DFT results

CdZnSnO4 (Imma); DFT-r2SCAN; cell volume per atom 12.8 Å^3/atom
Cd₂SrRb₂O₄ (No. 12); DFT (LDA) (remark: doubtful); hole effective mass m_h* harmonically averaged over directions 1.338 m0
Al₂InScN₄ (No. 115); vdW-DF-cx; cell volume per atom 12.7 Å^3/atom
Sn5S4Te (R-3m); DFT-PBEsol; elastic stiffness coefficient c44 51.48 GPa; Poisson's ratio ν_H in the Hill approximation 0.265; aggregate compressional wave velocity V_P 4.227 km/s; transverse wave speed c_T in a polycrystalline solid 2.390 km/s; elastic-constant Debye temperature T_D 270.7 K
VGaO₄ (No. 82); DFT-r2SCAN; average electron effective mass 2.01 m0
Si5C3Ge2 (I-4m2), +0.8% biaxial strain in the (001) plane; DFT-r2SCAN (remark: doubtful); elastic strain energy 1.097 meV atom⁻¹
CuBiSeO (No. 129), -1.5% biaxial strain in the (001) plane; r2SCAN0; computed electronic band gap 2.29 eV; vs observed: unstrained CuBiSeO (tetragonal ZrSiCuAs-type, P4/nmm): band gap 0.84 eV (powder, UV-Vis-NIR diffuse reflectance)
Hf2SiB6 (P6/mmm); DFT-r2SCAN; formation enthalpy -0.37 eV atom⁻¹
Zn2SeTe (R3m), +1% biaxial strain in the (0001) plane; DFT-PBEsol (remark: without LO-TO splitting); highest-frequency Γ mode without LO–TO splitting 213 1/cm
Y₂OS₂ (No. 72); mBEEF; formation enthalpy -2.89 eV atom⁻¹
Al2STe2 (Imm2); M11; computed electronic band gap 7.80 eV
FeY₃Sb (No. 221); DFT-r2SCAN; elastic-constant Debye temperature T_D 240.8 K
Nb₄CN₃ (No. 10); r2SCAN+SOC; computed electronic band gap 0.00 eV
InZnCuBa (No. 160); DFT-r2SCAN; cell volume per atom 26.3 Å^3/atom
InAg₂Cu (No. 139); DFT-PBEsol; formation enthalpy 0.01 eV atom⁻¹
Al₂MgSr (No. 160); DFT-HSE06; DOS near E_F (about ±0.2 eV) 0.523 states/eV per atom; ⟨v_F⟩ 5.542 10⁵ m/s
Ag₈Mo (No. 139); DFT-HSE06; net spin moment 0.47 μB per atom
Ga₅NAs₄ (No. 82); HISS; average electron effective mass 0.09 m0
Al₄CuIr (No. 166); MS0; formation enthalpy -0.48 eV atom⁻¹
SrBaS₂O₈ (No. 148), at 5 GPa; PBEsol0+SOC; cell volume per atom 13.1 Å^3/atom
Al₄Ni₃Nb (No. 6); DFT-PBEsol; cell volume per atom 13.3 Å^3/atom
SiO₂ (No. 72); DD-RSH-CAM; computed smallest direct gap 11.03 eV; vs observed: SiO2 (P42/mnm): optical gap 8.75 eV (single crystal, 290 K, optical absorption threshold)
HgCd₃STe₃ (No. 156); DFT-r2SCAN (remark: doubtful: the gap is so narrow that the bands may be inverted); average electron effective mass 0.05 m0
YZrIr2Al (I-4m2), -2.4% uniaxial strain along [001]; DFT-r2SCAN; lowest q = 0 optical phonon frequency ν_opt (minus sign if imaginary) 84.18 1/cm
Hg₂CdS₃ (No. 9); DFT-PBEsol (remark: without LO-TO splitting); highest-frequency Γ mode without LO–TO splitting 290 1/cm
hexagonal MoSi₂; MS0; formation enthalpy -0.27 eV atom⁻¹; vs observed: MoSi2 (I4/mmm): formation enthalpy -31.48 kcal/mol (298 K)
GaIn₃P₂Sb₂ (No. 5); DFT (LDA); formation enthalpy -0.17 eV atom⁻¹
AlCuI₄ (No. 82); PET-OMat-S+D3(BJ) (machine-learned potential); elastic stiffness coefficient c44 15.64 GPa; Poisson's ratio ν_H in the Hill approximation 0.239; aggregate compressional wave velocity V_P 2.394 km/s; transverse wave speed c_T in a polycrystalline solid 1.403 km/s; elastic-constant Debye temperature T_D 142.1 K
CsK2Rb2F5 (C2/m); AM05 (remark: doubtful: it includes the strain energy of another functional's geometry); formation enthalpy -2.61 eV atom⁻¹
A15 V3Si (Pm-3n); rev-vdW-DF2; DOS near E_F (about ±0.2 eV) 1.599 states/eV per atom
ordered Sc₀.₅In₀.₅N (No. 166), +1.5% biaxial strain in the (0001) plane, other dimensions held; DFT-PBEsol; avg. NN distance r_NN 2.289 Å; minimum distance from Sc to its nearest neighbors 2.256 Å; maximum first-shell Sc–neighbour separation r_max 2.289 Å
AlZn₂ (No. 139); DFT-HSE06; cell volume per atom 16.3 Å^3/atom